Computed values

Within MACE-MPA-0 (machine-learned potential), GaSb [P4/mmm] is found to have a volume of 26.2 Å³ per atom.
Within DFT (PBE), Ti [Im-3m] is found to have a volume of 17.2 Å³ per atom. Experimentally, it has a volume of 17.68 Å³/atom (298 K, diffraction).
Within DFT (PBEsol), Ga2S2Te [I4_1md] (biaxially strained by +3.6% in the (001) plane, cell otherwise fixed) is found to have an energy relative to the unstrained cell of 12.64 meV/atom and a mean in-plane stress, positive in tension of 2.254 GPa.
Within DFT (PBE), hexagonal GaN (+2% [1-100] uniaxial strain) is found to have a static permittivity of 11.2. When unstrained GaN (hexagonal, P63mc) is measured, the static permittivity is 9 (298 K).
CoNiRuSi6 [P3m1] (-1.5% biaxial strain parallel to (0001)) was studied in PET-OMat-S (machine-learned potential), where its volume equals 13.6 Å³ per atom.
Within MACE-MPA-0+D3(BJ) (machine-learned potential), In4PAsSb2 [P3m1] (-0.75% biaxial strain in the (0001) plane) is found to have an energy relative to the unstrained cell of 1.054 meV/atom and a mean in-plane stress, positive in tension of -0.736 GPa.
Within DFT (PBEsol), Cl2Cs2F4Si [I4/mmm] (biaxially strained by +1% in the (110) plane, cell otherwise fixed) is found to have a hole mass (harmonic mean over directions) of 2.281 m_e, an energy relative to the unstrained cell of -0.119 meV/atom and a mean in-plane stress, positive in tension of 0.248 GPa.
A two-dimensional (2D) nanosheet of CrO6W (in the unit cell of WMoO6) was studied in DFT (PBEsol) (remark: doubtful), where its ionization potential equals 7.70 eV.
In6WO12 [R-3] (+4.5% biaxial strain in the (0001) plane) was studied in PET-OMat-S+D3(BJ) (machine-learned potential), where its energy relative to the unstrained cell equals 33.30 meV/atom and its mean in-plane stress, positive in tension equals 8.571 GPa.
Within DFT-LDA, Si3Sn [P-4m2] (+0.75% [110] uniaxial strain) (remark: doubtful: the gap is so narrow that the bands may be crossed or inverted) is found to have a computed band gap of 0.12 eV.
CdMg2O4Zn [C2/m] was studied in DFT (PBEsol), where its lattice constant a equals 10.72 Å, its lattice constant b equals 6.205 Å, its lattice constant c equals 7.574 Å, its density equals 5.742 g/cm³, its mean distance to the nearest neighbour equals 2.149 Å and its β of the conventional cell equals 90.16 °.
Within PBE0@PBE, MoTe4W [P-6m2] (+1.5% biaxial strain parallel to (0001)) is found to have a computed band gap of 1.70 eV.
BrCs2IO6 [Cm] was studied in revPBE+D3(BJ), where its energy of formation equals -0.98 eV per atom.
WC-type NbN [P-6m2] was studied in r2SCAN meta-GGA, where its elastic constant C33 equals 809.1 GPa, its elastic constant C44 equals 226.6 GPa, its Poisson's ratio (Hill average) equals 0.222, its longitudinal speed of sound in a polycrystal equals 8.807 km/s, its transverse speed of sound in a polycrystal equals 5.266 km/s and its elastic Debye temperature equals 783.5 K. Experimentally, NbN (hexagonal epsilon-NbN, P63/mmc) has a Poisson's ratio of 0.272 (ceramic, 300 K, ultrasonic interferometry), a longitudinal speed of sound of 8.77 km/s (ceramic, 300 K, ultrasonic interferometry) and a transverse speed of sound of 4.91 km/s (ceramic, 300 K, ultrasonic interferometry). Experimentally, NbN (phase not stated) has a Debye temperature of 309 K.
Ba6Mn5O15 [R3] was studied in r2SCAN meta-GGA, where its largest spin moment on one atom equals 4.430 μB.
Ti4PdPt3Sn4 [P-43m] was studied in DFT (PBEsol) (remark: without LO-TO splitting), where its top optical phonon equals 261 cm⁻¹.
Within DFT (PBE), delafossite CoO2Pd (-1.2% [11-20] uniaxial strain) (remark: doubtful) is found to have a density of states within about 0.2 eV of the Fermi level of 0.205 states/eV per atom.
Al [Fm-3m] (+1% biaxial strain parallel to (001)) was studied in DFT (PBEsol) (remark: doubtful), where its energy relative to the unstrained cell equals 2.351 meV/atom.
B1 HfN was studied in RPBE, where its volume equals 12.0 Å³ per atom. In experiments on it, the volume is 11.53 Å³/atom (diffraction).
LaZn2 [P6/mmm] (applied [1-100]–[0001] shear of +0.75%) was studied in PBE+D3(BJ), where its computed band gap equals 0.00 eV.
L10 NiPt was studied in revPBE, where its lowest optical phonon at the zone centre (negative if imaginary) equals 168.5 cm⁻¹.
Within DFT (PBE), RuNiPtAl2 [I4mm] is found to have a density of 9.813 g/cm³, a mean distance to the nearest neighbour of 2.496 Å, a lattice constant a of 3.120 Å, a lattice constant c of 14.21 Å and a mean distance from the Pt site to its 14 nearest neighbours of 2.849 Å.
C3NTi2W2 [Fmm2] was studied in DFT (PBE), where its net moment equals 0.07 μB per atom.
Within DFT (PBEsol), ZrWAlC [P3m1] (P3m1 order with 33% unlike pairs) is found to have an energy of formation of -0.41 eV per atom.